Compound; Symmetry; System; Theory; Remark; Volume [Å³/atom]; observed
trigonal Mg6IrAg2; #164; -; HSE06; -; 18.5; -
tetragonal SrCuAgTe2; #119; -; HSE06; -; 26.5; -
triclinic CoAgGaSe2S; #1; -; PBEsol; not the ground state; 21.2; -
Mn8C3N; C2/m; -; HSE06; doubtful; 11.2; -
Ta2WO8; Cm; +2.25% biaxial strain in the (001) plane; HISS; -; 14.1; -
monoclinic K2ScSbTe3S; #6; uniaxial [001] strain of -1.2%; r2SCAN; -; 31.9; -
orthorhombic La2AlTe; #63; -; PET-MAD-S 1.6 (machine-learned potential); -; 32.0; -
tetragonal RhCu2Ga; #123; -; AM05; -; 12.5; -
monoclinic BaZrSi2O7; #5; -; rigid-ion Morse (force field); -; 13.5; -
orthorhombic Li2S; #62; -; r2SCAN; -; 14.4; Li2S (Fm-3m): volume 15.62 Å³/atom (diffraction)
trigonal Al4N3P; #156; pressurized to 9 GPa; LDA; -; 11.6; -
orthorhombic CsRbS2; #44; -; r2SCAN+D3(BJ); -; 39.4; -